tetragonal MnFe6Co (space group P4/mmm, No. 123) (ε_[001] = -0.75%, uniaxial) was studied in PBEsol, where its volume equals 10.8 Å³ per atom. Within HSE06+D3, C2N2S (space group Cmce) is found to have a volume of 20.2 Å³ per atom. Measurements on C2N2S (Pbca) find a volume of 18.88 Å³/atom (diffraction). Within r2SCAN, WC (space group P4/nmm) (+2.25% biaxial strain in the (100) plane) is found to have a volume of 10.8 Å³ per atom. In the lab, unstrained WC (P-6m2) shows a volume of 10.38 Å³/atom (300 K, diffraction). hexagonal Nb6CuAsP (space group P-6, No. 174) (biaxial ε∥ = -1.2%, (0001) plane) was studied in PET-MAD-S 1.6 (machine-learned potential), where its volume equals 16.2 Å³ per atom. cubic Pb2HfNbO6 (space group Fm-3m, No. 225) was studied in r2SCAN, where its volume equals 13.7 Å³ per atom. Within PET-OMat-S (machine-learned potential), monoclinic Pb3CdSeTe3 (space group Cm, No. 8) (biaxial ε∥ = +3%, (001) plane) is found to have a volume of 33.3 Å³ per atom. Within MACE-MPA-0 (machine-learned potential), Y2ZrN3 (space group P-3m1) is found to have a volume of 13.8 Å³ per atom. Ni5In2Bi (space group I4/mmm) was studied in PET-OMat-S (machine-learned potential), where its volume equals 15.0 Å³ per atom. Within r2SCAN, rhombohedral Pd6In (space group R-3, No. 148) is found to have a volume of 15.7 Å³ per atom. Within HSE06, rhombohedral BaSrLa2N2O2 (space group R3m, No. 160) (R3m atomic arrangement with 40% mixed pairs) is found to have a volume of 18.9 Å³ per atom. trigonal WMoS6 (space group P3m1, No. 156) was studied in PBEsol, where its volume equals 25.8 Å³ per atom. HfPdSi (space group Pnma) (+3% biaxial strain in the (001) plane) was studied in PBEsol, where its volume equals 16.4 Å³ per atom. As measured, unstrained HfPdSi (Pnma) has a volume of 16.05 Å³/atom (diffraction). Within MACE-MPA-0 (machine-learned potential), tetragonal NbMoO5 (space group P4/nmm, No. 129) is found to have a volume of 15.1 Å³ per atom. Within MACE-MPA-0 (machine-learned potential), orthorhombic Al2ZrO5 (space group Cmcm, No. 63) is found to have a volume of 11.6 Å³ per atom. monoclinic C4H6N2Te3 (space group P2_1/c, No. 14) was studied in r²SCAN+D3(BJ), where its volume equals 15.7 Å³ per atom. Within r2SCAN, rhombohedral Ta2W3Al2 (space group R-3m, No. 166) is found to have a volume of 16.2 Å³ per atom. Within OFR2, monoclinic BaTaO2 (space group C2/m, No. 12) is found to have a volume of 14.3 Å³ per atom. Within rVV10, rhombohedral HfZrVS6 (space group R3, No. 146) is found to have a volume of 21.2 Å³ per atom. MoF6 (space group P-31m) was studied in PET-MAD-S 1.6+D3(BJ) (machine-learned potential), where its volume equals 13.6 Å³ per atom. Experimentally, MoF6 (Pnma) has a volume of 14.84 Å³/atom (diffraction). Within r2SCAN, BaLaPd2P2 (space group P-3m1) (-2.4% biaxial strain in the (0001) plane) is found to have a volume of 22.1 Å³ per atom. Within HSE06, orthorhombic Zr2BAs (space group Cmcm, No. 63) is found to have a volume of 16.7 Å³ per atom. orthorhombic Hf2FeIr3 (space group Cmmm, No. 65) (ε_[001] = +0.75%, uniaxial) was studied in N12, where its volume equals 15.3 Å³ per atom. Within rVV10, monoclinic Nb2Mo3Se10 (space group Cm, No. 8) is found to have a volume of 21.8 Å³ per atom. YCu2AlGa (space group I4mm) (at 20 GPa) was studied in PBEsol, where its volume equals 14.5 Å³ per atom.